According to r2SCAN+rVV10, an ordered LiZnIn$_{0.5}$Ga$_{2.5}$As$_{4}$(010) slab in Pmm2, no. 25 has a surface energy of 0.78 J/m^2.

At the hybrid DFT (HSE06) level, barium disulfide in C2/c, no. 15 shows a calculated smallest direct band-gap energy E$_{g}$,dir of 2.75 eV and a calculated electronic band gap E$_{g}$ with SOC included of 2.72 eV. Measurements on BaS2 (C2/c) find a band gap of 2.72 eV (nanostructure, diffuse reflectance).